GAM predicts that Ga5Al2P3Sb4 (space group R3m) (under an applied pressure of 3 GPa) has a volume per atom of 25.2 Å³/atom.
PET-OMAD-S (machine-learned potential) gives Ga2Al3P3As2 (space group Imm2) a volume per atom of 21.3 Å³/atom.
As measured, CaGa2Se4 (Fddd) has a volume of 25.00 Å³/atom (diffraction). r2SCAN+D3(BJ) gives CaGa2Se4 (space group P-42m) a volume per atom of 28.5 Å³/atom.
PBEsol predicts that LiSrRhF6 (space group P312) has a volume per atom of 13.8 Å³/atom.
r2SCAN+rVV10 predicts that BiAlSe3 (space group R3m) has a volume per atom of 25.0 Å³/atom.
PBEsol gives W2TaB2 (space group P4/mbm) a volume per atom of 11.7 Å³/atom.
PET-OMat-S+D3(BJ) (machine-learned potential) predicts that ordered Mg0.5Hg0.5Te (space group P-4m2) (-1% biaxial strain parallel to (001)) has a volume per atom of 33.8 Å³/atom.
As measured, unstrained InP (F-43m) has a volume of 25.03 Å³/atom (diffraction). PBEsol gives wurtzite InP (-1.6% uniaxial strain parallel to [11-20]) a volume per atom of 25.2 Å³/atom.
r2SCAN+SOC predicts that Pd7Cd (space group Fm-3m) has a volume per atom of 15.4 Å³/atom.
r²SCAN gives AgCu5 (space group P4/mmm) (under an applied pressure of 5 GPa) a volume per atom of 12.1 Å³/atom.
r2SCAN+SOC gives CuAu2AsS4 (space group I-42m) a volume per atom of 20.6 Å³/atom.
r²SCAN predicts that VRuGe (space group P-6m2) has a volume per atom of 14.0 Å³/atom.
PBEsol predicts that V3Ag2 (space group Fmmm) has a volume per atom of 14.5 Å³/atom.
r2SCAN+D3(BJ) gives In2AsPSe8 (space group P1) a volume per atom of 28.3 Å³/atom.
LDA gives ordered Mg0.5Zn0.5O (space group R3m) a volume per atom of 11.4 Å³/atom.
GAM gives TaNb2W2V (space group Cmmm) a volume per atom of 16.6 Å³/atom.
PBEsol gives Ca6SiGeO2 (space group Imm2) a volume per atom of 20.3 Å³/atom.
r²SCAN gives ordered Si0.25Ge0.75O2 (space group P-4) a volume per atom of 15.6 Å³/atom.
EAM (force field) predicts that Cu2AgAl3 (space group P4/mmm) (remark: doubtful: it relaxed to a cell whose proportions differ from the given one's by over 8%) has a volume per atom of 15.4 Å³/atom.
MS-B86bl predicts that GaAl2P3 (space group I-4m2) (-2% biaxial strain parallel to (001)) has a volume per atom of 20.4 Å³/atom.
r²SCAN gives Li2CuBi (space group Cmcm) a volume per atom of 19.9 Å³/atom.
BEEF-vdW gives La2Cu (space group Pnnm) a volume per atom of 32.5 Å³/atom.
TM gives CuNb2Sb3 (space group P-4m2) (-0.75% uniaxial strain along [001]) a volume per atom of 19.2 Å³/atom.
In experiments on unstrained BaMoO4 (I41/a), the volume is 16.67 Å³/atom (298 K, diffraction). vdW-DF predicts that tetragonal BaMoO4 (-0.75% biaxial strain parallel to (001)) has a volume per atom of 17.9 Å³/atom.